Q: What does r2SCAN meta-GGA give for Sn (Pmma, no. 51) (no spin)?
A: The volume is 39 Å³ per atom.
As measured, Sn (I41/amd) has a volume of 27.05 Å³/atom (diffraction).

Q: What does r2SCAN meta-GGA give for Pb4TlPd3Cs (Pmmm, no. 47)?
A: The volume is 31 Å³ per atom.

Q: What does r2SCAN+rVV10 give for Ag2AsS2 (C2/m, no. 12)?
A: The volume is 23 Å³ per atom.
Experimentally, Ag2AsS2 (Pc) has a volume of 21.05 Å³/atom (diffraction).

Task: estimate the GGA-PBE result for MnTl2CsS4 (Amm2, no. 38).
Answer: volume 31 Å³ per atom

Q: What does r2SCAN meta-GGA give for 1:2 ordered perovskite Ta2MgBa3O9?
A: The volume is 14 Å³ per atom.
When it is measured, the volume is 13.65 Å³/atom (diffraction).

Task: estimate the r2SCAN+U result for BaLaCrTiO6 (F-43m).
Answer: volume 12 Å³ per atom

Task: estimate the GGA-PBE result for PbSe (R-3).
Answer: volume 34 Å³ per atom
In the lab, PbSe (Fm-3m) shows a volume of 28.71 Å³/atom (diffraction).

Task: estimate the GGA-PBE result for LiPtGa2 (Fm-3m).
Answer: volume 15 Å³ per atom
In the lab, it shows a volume of 13.87 Å³/atom (diffraction).

Q: What does GGA-PBE give for ZnHg2Te2Cl2 (I212121, no. 24)?
A: The volume is 33 Å³ per atom.

Q: What does r2SCAN+rVV10 give for SnEu3I2 (P-3m1, no. 164)?
A: The volume is 35 Å³ per atom.

Task: estimate the r2SCAN+U result for NiTcF6 (Pn-3).
Answer: volume 13 Å³ per atom

Task: estimate the r2SCAN+U result for VLaBa10O13 (P4mm, no. 99).
Answer: volume 19 Å³ per atom

Task: estimate the r2SCAN+rVV10 result for AgNaI2 (I-42d, no. 122).
Answer: volume 39 Å³ per atom

Q: What does r2SCAN meta-GGA give for FeRbSe2 (I-4m2, no. 119)?
A: The volume is 27 Å³ per atom.

Task: estimate the r2SCAN meta-GGA result for FeLuLa2O6 (Cmc21, no. 36).
Answer: volume 15 Å³ per atom

Q: What does r2SCAN meta-GGA give for Bi2Pd3 (Pmmn, no. 59)?
A: The volume is 20 Å³ per atom.